r2SCAN+D4 gives titanium tritelluride (#11) a magnetic moment per atom of 0.0 Bohr magnetons per atom.

r²SCAN predicts that Lu2CdO4 (Fd-3m) has a magnetic moment per atom of 0.0 Bohr magnetons per atom.

r²SCAN predicts that potassium tetrathioantimonate (#217) has a magnetic moment per atom of 0.0 Bohr magnetons per atom.

r²SCAN gives cobalt monogermanide (#221) a magnetic moment per atom of 0.5 Bohr magnetons per atom.

r²SCAN gives the praseodymium bismuth zirconium oxide PrBi<sub>7</sub>Zr<sub>6</sub>O<sub>24</sub> (#1) (remark: 4f moments left out) a magnetic moment per atom of 0.0 Bohr magnetons per atom.

r²SCAN gives the scandium hafnium nitride ScHf<sub>2</sub>N<sub>3</sub> (#164) a magnetic moment per atom of 0.0 Bohr magnetons per atom.

r²SCAN predicts that Cu16MgFe7Sn8Se32 (I-42m) has a magnetic moment per atom of 0.0 Bohr magnetons per atom.

r²SCAN gives the yttrium nickel germanide YNi<sub>3</sub>Ge<sub>2</sub> (#191) (remark: the magnetic order is undecided) a magnetic moment per atom of 0.1 Bohr magnetons per atom.

GGA-PBEsol predicts that NaNiAsO<sub>4</sub> (#148) has a magnetic moment per atom of 0.0 Bohr magnetons per atom.

r2SCAN+rVV10 predicts that MgBeSi<sub>2</sub>P<sub>4</sub> (#82) has a magnetic moment per atom of 0.0 Bohr magnetons per atom.

r²SCAN gives zinc metagermanate (#15) a magnetic moment per atom of 0.0 Bohr magnetons per atom.

r2SCAN+rVV10 gives the palladium indium antimonide PdInSb (#131) a magnetic moment per atom of 0.0 Bohr magnetons per atom.

r²SCAN gives silver tetracyanoaurate(III) (#13) a magnetic moment per atom of 0.0 Bohr magnetons per atom.

r²SCAN gives the tungsten nickel boride W<sub>3</sub>NiB<sub>3</sub> (#63) a magnetic moment per atom of 0.0 Bohr magnetons per atom.

r2SCAN+rVV10 gives the uranium gold antimonide UAuSb<sub>2</sub> (#129) (remark: the magnetic order is undecided) a magnetic moment per atom of 0.7 Bohr magnetons per atom. As measured, it has a saturation moment per atom of 0.2 μB (1.9 K, spontaneous magnetization).

r²SCAN predicts that the mercury manganese aluminum selenide HgMnAl<sub>4</sub>Se<sub>8</sub> (#81) has a magnetic moment per atom of 0.0 Bohr magnetons per atom.

r²SCAN predicts that Zr2Ni2In (P4/mbm) has a magnetic moment per atom of 0.0 Bohr magnetons per atom.

r²SCAN predicts that the copper germanide Cu<sub>13</sub>Ge<sub>2</sub> (#2) has a magnetic moment per atom of 0.0 Bohr magnetons per atom.

HSE gives CaTi(BO<sub>3</sub>)<sub>2</sub> (#148) a magnetic moment per atom of 0.0 Bohr magnetons per atom.

r²SCAN gives spinel HgAl<sub>2</sub>S<sub>4</sub> a magnetic moment per atom of 0.0 Bohr magnetons per atom.

r2SCAN+rVV10 gives the calcium tin selenide CaSnSe<sub>2</sub> (#166) a magnetic moment per atom of 0.0 Bohr magnetons per atom.

r²SCAN predicts that barium thiocyanate (#15) has a magnetic moment per atom of 0.0 Bohr magnetons per atom.

r²SCAN gives MnFe<sub>3</sub>Ga<sub>2</sub> intermetallic (#15) a magnetic moment per atom of 1.7 Bohr magnetons per atom.

r²SCAN predicts that the scandium tantalum oxide ScTa<sub>3</sub>O<sub>9</sub> (#15) has a magnetic moment per atom of 0.0 Bohr magnetons per atom.